At the PBE0 level, NbAlCd2S6 [No. 146] shows a calculated widest gap near the Fermi level of 2.588 eV and a calculated gap between filled and empty levels of 2.588 eV. According to hybrid DFT (HSE06), a neutral sulfur-on-selenium antisite in a sheet of Mo3Se2S4 (calculated in a cell of 36 atoms) has a calculated widest gap near the Fermi level of 2.132 eV and a calculated gap between filled and empty levels of 2.132 eV. At the hybrid DFT (HSE06) level, a tellurium-for-selenium substitution in B3 BeSe (site fraction 1/27) shows a calculated widest gap near the Fermi level of 3.439 eV and a calculated gap between filled and empty levels of 3.439 eV. Experimentally, undoped BeSe (F-43m) has a band gap of 4.0 eV. According to r2SCAN0, cubic MnBaO3 has a calculated widest gap near the Fermi level of 2.543 eV, a calculated gap between filled and empty levels of 2.543 eV and a largest spin moment on one atom of 2.638 μB. In experiments on MnBaO3 (hexagonal, P63/mmc), the ordered moment is 3 μB (for Mn, 1.8 K). At the HSE06@PBE level, a neutral vacancy on the selenium sublattice (site 2 of 4) in MoSSe [No. 156] (calculated in a cell of 36 atoms) shows a calculated widest gap near the Fermi level of 0.806 eV and a calculated gap between filled and empty levels of 0.806 eV. As measured, MoSSe (P3m1) has an optical gap of 1.78 eV (film, 1 layer, 0 K, photoluminescence of the neutral exciton). At the HSE06@PBE level, YLaO3 [No. 156] shows a calculated widest gap near the Fermi level of 5.836 eV and a calculated gap between filled and empty levels of 5.836 eV. According to AM05, a neutral vacancy on the oxygen sublattice in rutile-type SiO2 (calculated in a cell of 24 atoms) has a calculated widest gap near the Fermi level of 3.684 eV and a calculated gap between filled and empty levels of 3.684 eV. Measurements on undoped SiO2 (P42/mnm) find an optical gap of 8.75 eV (single crystal, 290 K, optical absorption threshold). According to PBE+D3, AlGa2N3 [No. 156] has a calculated widest gap near the Fermi level of 2.287 eV and a calculated gap between filled and empty levels of 2.287 eV. In the lab, AlGa2N3 (alloy, P63mc) shows a band gap of 4.09 eV (film, photoluminescence peak). At the DFT (LDA) level, Mo4SSe5Te2 [No. 6] shows a calculated widest gap near the Fermi level of 0.426 eV and a calculated gap between filled and empty levels of 0.426 eV. According to hybrid DFT (HSE06), a neutral vacancy on the magnesium sublattice (next to 1 Se and 3 Te) in Mg2SeTe [No. 31] (calculated in a cell of 32 atoms) (remark: doubtful) has a calculated widest gap near the Fermi level of 1.377 eV. At the DFT (PBE) level, a lead-for-indium substitution in InCuGeS4 [No. 82] (site fraction 1/5) shows a calculated widest gap near the Fermi level of 0.782 eV and a calculated gap between filled and empty levels of 0.000 eV. At the DFT (PBE) level, an indium-for-zinc substitution in ZnMg2O3 [No. 71] (site fraction 1/5) shows a calculated widest gap near the Fermi level of 2.233 eV and a calculated gap between filled and empty levels of 0.000 eV. According to hybrid DFT (HSE06), a nitrogen-for-oxygen substitution in cubic ZrSrO3 (with 16.7% nitrogen) has a calculated widest gap near the Fermi level of 2.314 eV, a calculated gap between filled and empty levels of 0.000 eV, a net spin moment of the cell of 1 μB and a largest spin moment on one atom of 0.569 μB. According to DFT (PBE), a neutral vacancy on the indium sublattice in GaIn2AlO6 [No. 187] (calculated in a cell of 40 atoms) has a calculated widest gap near the Fermi level of 1.575 eV and a calculated gap between filled and empty levels of 0.000 eV. At the DFT (PBE) level, an aluminum-for-germanium substitution in wurtzite GeC (site fraction 1/24) shows a calculated widest gap near the Fermi level of 2.347 eV and a calculated gap between filled and empty levels of 0.000 eV. According to DFT (PBE), P substituting for S in HfSSe [P3m1] (under +1.5% of biaxial strain in the (0001) plane, 1 in 9) has a calculated widest gap near the Fermi level of 0.554 eV and a calculated gap between filled and empty levels of 0.000 eV. At the PBE+D4 level, a neutral Cu interstitial in wurtzite AlAs [P63mc] (36-atom cell) shows a calculated widest gap near the Fermi level of 0.884 eV and a calculated gap between filled and empty levels of 0.000 eV. Measurements on undoped AlAs (cubic, F-43m) find a band gap of 2.16 eV (indirect). According to DFT (r2SCAN), an aluminum-for-indium substitution in In2Sc3N5 [No. 166] (site fraction 1/6) has a calculated widest gap near the Fermi level of 1.554 eV and a calculated gap between filled and empty levels of 1.554 eV. At the mBJ level, a bismuth-for-tellurium substitution in Zn2SeTe [No. 115] (site fraction 1/8) shows a calculated widest gap near the Fermi level of 1.681 eV and a calculated gap between filled and empty levels of 0.000 eV. Experimentally, undoped ZnSe0.5Te0.5 (alloy, F-43m) has a band gap of 2.12 eV. At the PBEsol0 level, N substituting for O in SrCu2O2 [I41/amd] (12.5% N) (remark: doubtful) shows a calculated widest gap near the Fermi level of 1.811 eV. As measured, undoped SrCu2O2 (I41/amd) has a band gap of 3.3 eV. According to PBEsol+D3(BJ), neutral lithium at an interstitial site in Sn2S3Se [No. 44] (calculated in a cell of 24 atoms) has a calculated widest gap near the Fermi level of 0.246 eV and a calculated gap between filled and empty levels of 0.000 eV. According to r2SCAN+D3(BJ), WS2 [No. 194] has a calculated widest gap near the Fermi level of 0.988 eV and a calculated gap between filled and empty levels of 0.988 eV. When WS2 (P63/mmc) is measured, the band gap is 1.4 eV (indirect, bulk). According to HSE06@PBE, GaAl3N4 [No. 221] has a calculated widest gap near the Fermi level of 3.177 eV and a calculated gap between filled and empty levels of 3.177 eV. As measured, Al0.75Ga0.25N (alloy, wurtzite, P63mc) has a band gap of 5.25 eV (film, 300 K, deep-UV photoluminescence). At the HSE06@PBE level, a neutral phosphorus-on-arsenic antisite (site 1 of 2) in Ga2PAs [No. 160] (calculated in a cell of 32 atoms) shows a calculated widest gap near the Fermi level of 1.890 eV and a calculated gap between filled and empty levels of 1.890 eV. Experimentally, undoped Ga2PAs (alloy, F-43m) has a band gap of 2.0 eV (300 K).